C12H24N2S2 (space group P-1) (under 4.5 GPa pressure) was studied in HISS, where its theoretical band gap equals 3.14 eV. Within HSE, Cd2GeSe4 (space group Ama2) is found to have a theoretical band gap of 0.22 eV. Within HSE, Th4N2Bi2SO (space group C222) is found to have a theoretical band gap of 0.62 eV. SrYMg4Pt2 (space group Amm2) (+1% uniaxial strain along [100]) was studied in HSE03, where its theoretical band gap equals 0.00 eV. Ti2NbCu12 (space group I4/m) (under 5 GPa pressure) was studied in r2SCAN+SOC, where its theoretical band gap equals 0.00 eV. Within HSE, LaF3 (space group P63/mmc) (+2% uniaxial strain along [0001], other dimensions held) is found to have a theoretical band gap of 9.53 eV. When unstrained LaF3 (P-3c1) is measured, the band gap is 9.7 eV. Within DD-r2SCANH, BaBe2ZnB2O6F2 (space group P-3) is found to have a theoretical band gap of 9.09 eV. CoPtNi2Si4 (space group I4mm) ((001) in-plane biaxial strain of -1.2%) was studied in HSE, where its theoretical band gap equals 0.00 eV. In3AlP2Sb2 (space group P-4m2) was studied in evGW0@r2SCAN, where its theoretical band gap equals 0.86 eV. Hf5C4P (space group Immm) was studied in r2SCAN+D3(BJ)-ATM, where its theoretical band gap equals 0.00 eV. YTaN2O (space group P21/c) was studied in GGA-PBEsol, where its theoretical band gap equals 1.71 eV. Experiment gives YTaN2O (alloy, Pnma) a band gap of 2.1 eV (diffuse reflectance). Within HLE17, Ni4Al3 (space group I4/mmm) is found to have a theoretical band gap of 0.00 eV. MgCdHg4Se2Te4 (space group C2) was studied in evGW0@r2SCAN, where its theoretical band gap equals 2.44 eV. Cd2HgSe2Te (space group Cm) was studied in HSE, where its theoretical band gap equals 0.78 eV. Within HSE12s, IrSn2 (space group Fm-3m) ((110) in-plane biaxial strain of +1.5%) is found to have a theoretical band gap of 0.00 eV. Experiment gives unstrained IrSn2 (Fm-3m) a band gap of 0 eV (a metal, no gap). Within r²SCAN, MgGa2GeN4 (space group Pmm2) is found to have a theoretical band gap of 1.39 eV. Rb2MnFeC6N6 (space group Fm-3m) (+1% [111] uniaxial strain) was studied in HSE (remark: doubtful), where its theoretical band gap equals 2.40 eV. Li3PO4 (space group Pnma) (+1% biaxial strain in the (010) plane) was studied in HSE, where its theoretical band gap equals 7.80 eV. Measurements on unstrained Li3PO4 (Pnma) find an optical gap of 8.16 eV (single crystal, 293 K, optical absorption edge at K = 100 cm-1). Ga4Al2PSb5 (space group R3) ((10-10) in-plane biaxial strain of -1.5%) was studied in r²SCAN, where its theoretical band gap equals 0.26 eV. Within r²SCAN, Mg4Ag2Au4InHg (space group P2/m) is found to have a theoretical band gap of 0.00 eV. MgTi3Fe4 (space group R-3m) was studied in AM05, where its theoretical band gap equals 0.00 eV. C8H6S2 (space group P21/c) was studied in HSE06+D3(BJ), where its theoretical band gap equals 3.44 eV. SrAg2F8 (space group I422) was studied in GW (G0W0@PBEsol), where its theoretical band gap equals 5.11 eV. Within DD-r2SCANH, beta-TeO2 (space group Pbca) (-1.6% uniaxial strain along [001]) is found to have a theoretical band gap of 4.06 eV. Experimentally, unstrained TeO2 (Pbca) has an optical gap of 3.7 eV (optical absorption).